We ran r2SCAN meta-GGA on AgIrF₅ (C2/c, No. 15) (remark: without LO-TO splitting) and found that its ω_max(Γ) is 598 cm⁻¹.
We ran PBEsol+U on Cu2MgO3 (Pmmn) (remark: without LO-TO splitting) and found that its ω_max(Γ) is 574 cm⁻¹.
When MnSn₂S₄ (Imma, No. 74) is calculated with r2SCAN meta-GGA (remark: has imaginary modes; without LO-TO splitting), the ω_max(Γ) is 287 cm⁻¹.
When Ag₃VTe₄ (P4̄3m, No. 215) is calculated with r²SCAN+rVV10 (remark: without LO-TO splitting), the ω_max(Γ) is 258 cm⁻¹.
When Zr5Sb3As (P63/mcm) is calculated with r2SCAN meta-GGA (remark: without LO-TO splitting), the ω_max(Γ) is 266 cm⁻¹.
We ran r²SCAN+U on Ba₂Cu₂FeO₆ (R3̄m, No. 166) (remark: has imaginary modes; without LO-TO splitting) and found that its ω_max(Γ) is 651 cm⁻¹.
We ran r²SCAN+U on Mg4VO5 (I4/m) (remark: without LO-TO splitting) and found that its ω_max(Γ) is 560 cm⁻¹.
When RbGe₃TaO₉ (P6̄c2, No. 188) is calculated with r2SCAN meta-GGA (remark: without LO-TO splitting), the ω_max(Γ) is 991 cm⁻¹. Experimentally, RbGe3TaO9 (P-6c2) has a highest zone-centre phonon of 983 cm⁻¹ (powder, Raman).
When FeF6 (C2/c) is calculated with r²SCAN+U+rVV10 (remark: has imaginary modes; without LO-TO splitting), the ω_max(Γ) is 1037 cm⁻¹.
When Sr₃GeO₅ (I4cm, No. 108) is calculated with r2SCAN meta-GGA (remark: without LO-TO splitting), the ω_max(Γ) is 790 cm⁻¹.
When GaGeS (R3̄m, No. 166) is calculated with r²SCAN+rVV10 (remark: without LO-TO splitting), the ω_max(Γ) is 330 cm⁻¹.
We ran r²SCAN+U on K₂NaFeO₃ (Cmme, No. 67) (remark: without LO-TO splitting) and found that its ω_max(Γ) is 727 cm⁻¹.
When YVOSe2 (C2/m) is calculated with r2SCAN meta-GGA (remark: without LO-TO splitting), the ω_max(Γ) is 495 cm⁻¹.
When CsKNi(CN)₄ (C2/c, No. 15) is calculated with r2SCAN meta-GGA (remark: without LO-TO splitting), the ω_max(Γ) is 2194 cm⁻¹.
When ordered Mg₀.₅Zn₀.₅O (Pmc2₁, No. 26) is calculated with r2SCAN meta-GGA (remark: without LO-TO splitting), the ω_max(Γ) is 558 cm⁻¹.
We ran r²SCAN+U on K₃MoF₇ (Cm, No. 8) (remark: without LO-TO splitting) and found that its ω_max(Γ) is 540 cm⁻¹.